First-principles data

elpasolite Cs₂LiYCl₆ (Fm3̄m), ε_[110] = -1%, uniaxial; r2SCAN (remark: doubtful); hole mass (harmonic mean over directions): 1.603 m_e
cubic SrZrO₃; PBEsol (remark: without LO-TO splitting); highest zone-center phonon frequency: 570 cm-1
KScPb₂S₆ (Amm2); PW91; theoretical smallest direct gap: 0.724 eV
CuGaSe2 (Pmn21), +2% biaxial strain in the (100) plane; PET-MAD-S 1.6 (machine-learned potential); energy relative to the unstrained cell: 5.787 meV/atom; mean in-plane stress, positive in tension: 2.096 GPa
wurtzite GaAs, cell parameters taken from AlAs; PBEsol; lowest optical phonon at the zone centre (negative if imaginary): 57.24 cm⁻¹
rock-salt LiCl (Fm-3m), +4.5% biaxial strain in the (110) plane, other dimensions held; r2SCAN; mean electron effective mass: 0.47 m_e
anatase-type SnO₂; MACE-MPA-0 (machine-learned potential); volume: 14.1 Å³/atom; vs experimental value: SnO2 (P42/mnm): volume 11.92 Å³/atom (diffraction)
TaNb₂C₃ (Immm), under biaxial strain of +1% in the (001) plane; PBEsol; theoretical band gap: 0.00 eV
TiNiAl₂ (Fm3̄m), pressure: 4.5 GPa; MACE-MPA-0 (machine-learned potential); volume: 13.4 Å³/atom
ZnCdSn₂O₆ (R3); PW91+U; volume: 12.4 Å³/atom
Pt₃IrAl₄ (R3), ε_[0001] = +1%, uniaxial; r2SCAN+rVV10; volume: 14.3 Å³/atom
In₅N₂As₃ (R3m), ε_[0001] = -0.8%, uniaxial; PET-OMAD-S (machine-learned potential); volume: 22.7 Å³/atom